First-principles data

When monoclinic Ba₃Zn₂As₄ (space group C2/m, monoclinic) is calculated with MACE-MPA-0 (machine-learned potential) (remark: without LO-TO splitting), the maximum zone-center phonon frequency (no LO-TO splitting) is 205 cm-1.

When tetragonal CsF₂ (space group I4/mmm, tetragonal) ([110], [001] shear strain component = +1.8%) is calculated with PET-OMAD-S (machine-learned potential) (remark: doubtful: the differences between the cells may be largely numerical noise or rounding; without LO-TO splitting), the maximum zone-center phonon frequency (no LO-TO splitting) is 369 cm-1.

We ran HSE06 on Ba2IrCu (space group R3m) (remark: without LO-TO splitting) and found that its maximum zone-center phonon frequency (no LO-TO splitting) is 178 cm-1.

When CdCN2 (space group R-3m) is calculated with HSE06 (remark: without LO-TO splitting), the maximum zone-center phonon frequency (no LO-TO splitting) is 2056 cm-1.

We ran r²SCAN on tetragonal SrMgZnGa₂ (space group I4̄m2, tetragonal) (biaxially strained by +1.5% in the (110) plane) (remark: without LO-TO splitting) and found that its maximum zone-center phonon frequency (no LO-TO splitting) is 240 cm-1.

We ran r²SCAN on SrLi2SiSSe3 (space group Cm) (remark: without LO-TO splitting) and found that its maximum zone-center phonon frequency (no LO-TO splitting) is 504 cm-1.

We ran MEAM (force field) on L12 PdCu3 (space group Pm-3m) (remark: without LO-TO splitting) and found that its maximum zone-center phonon frequency (no LO-TO splitting) is 212 cm-1.

When SrZrCu2Zn2 (space group P-3m1) is calculated with HSE06 (remark: without LO-TO splitting), the maximum zone-center phonon frequency (no LO-TO splitting) is 196 cm-1.

When cubic WV₂ (space group Fd3̄m, cubic) is calculated with PET-OMAD-S (machine-learned potential) (remark: without LO-TO splitting), the maximum zone-center phonon frequency (no LO-TO splitting) is 458 cm-1.

We ran PBEsol on MgSiO3 post-perovskite (space group Cmcm) (remark: without LO-TO splitting) and found that its maximum zone-center phonon frequency (no LO-TO splitting) is 806 cm-1. Experimentally, MgSiO3 (R-3) has a highest zone-centre phonon of 802 cm⁻¹ (powder, 293 K, Raman spectroscopy).

When monoclinic Rb₃Bi₃Te₂SSe₃ (space group Cm, monoclinic) is calculated with PET-OMat-S (machine-learned potential) (remark: without LO-TO splitting), the maximum zone-center phonon frequency (no LO-TO splitting) is 185 cm-1.

When tetragonal Ta₈Al (space group I4/mmm, tetragonal) is calculated with r²SCAN (remark: without LO-TO splitting), the maximum zone-center phonon frequency (no LO-TO splitting) is 310 cm-1.